C10H8Cl2CuN2 (P-1): calculated and measured properties

Volume. Calculations give 10.68 Å³/atom with r²SCAN+rVV10. In the lab it is 11.06 Å³/atom (120 K, diffraction).